First-principles data

When F6 In1 Mn1 V1 (space group P312) is calculated with PBEsol, the bulk modulus is 35 GPa.

When Be4 O7 Se1 (space group F-43m) is calculated with PET-OMat-S+D3(BJ) (machine-learned potential), the lowest optical phonon at the zone centre (negative if imaginary) is 159.3 cm⁻¹.

When As1 H1 Na1 Rb1 (space group P3m1) is calculated with AK13, the mean electronic relative permittivity is 3.288 and the long-wavelength refractive index (mean over directions) is 1.813.

When Nb1 Rh2 Zn1 (space group I4/mmm) is calculated with SCAN+rVV10, the density of states within about 0.2 eV of the Fermi level is 0.326 states/eV per atom and the mean Fermi velocity is 6.334 10⁵ m/s.

When Pd (palladium) (space group R-3m) is calculated with r²SCAN+rVV10, the volume is 14.8 Å³ per atom. In experiments on Pd (Fm-3m), the volume is 14.75 Å³/atom (diffraction).

We ran GW (G₀W₀@PBEsol) on Bi1 O10 Sb3 Si2 (space group P1) and found that its calculated band gap is 3.83 eV.

When F4 O2 Os1 Rb2 (space group C2/m) (+0.75% shear deformation between [010] and [100]) is calculated with r²SCAN+D3(BJ)-ATM, the lowest optical phonon at the zone centre (negative if imaginary) is 72.00 cm⁻¹, the mean electronic relative permittivity is 2.573 and the long-wavelength refractive index (mean over directions) is 1.604.

When ω-titanium (-1.2% [1-100] uniaxial strain) is calculated with PET-MAD-S 1.6 (machine-learned potential) (remark: without LO-TO splitting), the top optical phonon is 217 cm⁻¹.

We ran r2SCAN on Ge1 Hf1 La1 (space group P4/nmm) and found that its energy of formation is -0.66 eV per atom.

When Hg3 Mg4 O7 (space group I4/mmm) is calculated with PET-OMAD-S (machine-learned potential), the volume is 11.9 Å³ per atom.

When Cl4 Cs1 Pd1 Rb1 (space group Pmmm) is calculated with SevenNet-l3i5 (machine-learned potential), the shear modulus (Hill average) is 5.40 GPa, the Young's modulus (Hill average) is 13.81 GPa, the Poisson's ratio (Hill average) is 0.278, the longitudinal speed of sound in a polycrystal is 2.420 km/s, the transverse speed of sound in a polycrystal is 1.343 km/s and the elastic Debye temperature is 133.7 K.

We ran PBEsol on Ag5 Mg1 Sr1 (space group I-4m2) (uniaxial ε_[001] = +1.5%, ε_⊥ = 0) and found that its lowest optical phonon at the zone centre (negative if imaginary) is 64.76 cm⁻¹.

We ran WC on Pb1 Sn1 (space group P4/mmm) (remark: doubtful: it includes the strain energy of another functional's geometry) and found that its energy of mixing from Pb and Sn in the Fm-3m structure is 12.63 meV/atom.

We ran r2SCAN on NiCu2Sn4 (space group C2/m) (+2% uniaxial strain along [001], other dimensions held) and found that its mean distance to the nearest neighbour is 2.601 Å, its shortest distance from Ni to its first shell of neighbours is 2.556 Å and its longest distance from Ni to its first shell of neighbours is 2.832 Å.

We ran PBEsol on InGaO3 II (ε_biax = +1.6% in the (11-20) plane, all other strains zero) and found that its energy relative to the unstrained cell is 6.801 meV/atom and its mean in-plane stress, positive in tension is 6.113 GPa.

We ran PBEsol on C3 Nb4 (space group R3m) and found that its volume is 12.2 Å³ per atom.

When YNiGa (space group P63/mmc) is calculated with PBEsol (remark: without LO-TO splitting), the top optical phonon is 230 cm⁻¹.

We ran HSE06 on MgTiO3 (magnesium titanium trioxide) (space group Cmcm) (at the lattice parameters of MgSiO3) and found that its calculated smallest direct gap is 3.452 eV. As measured, unstrained MgTiO3 (geikielite, R-3) has a band gap of 3.7 eV.

We ran PBEsol on Zr3PtNi2Zn3 (space group P-62m) and found that its energy of formation is -0.56 eV per atom.

We ran PET-OMat-S (machine-learned potential) on As2 Mg1 (space group I4_122) and found that its bulk modulus is 36 GPa.

We ran mBJ on Bi1 Cl6 Mg1 Tl1 (space group P312) and found that its calculated smallest direct gap is 4.535 eV.

When La3 Zn2 (space group I4/mmm) is calculated with PBEsol, the elastic constant C33 is 48.01 GPa, the elastic constant C44 is 28.68 GPa, the Drude plasma energy (mean over directions) is 3.386 eV, the Drude plasma energy (in the basal plane) is 3.799 eV, the Drude plasma energy (along c) is 2.352 eV and the resistivity times mean free path, ρλ (mean over directions) is 17.36 10⁻¹⁶ Ω m².

When Be1 Hg2 Se2 Te1 (space group Imm2) is calculated with CAM-B3LYP, the calculated band gap is 3.17 eV.

When Cd1 Hg1 Mg1 Te3 (space group Imm2) is calculated with PBEsol, the transverse speed of sound in a polycrystal is 1.496 km/s and the elastic Debye temperature is 154.6 K.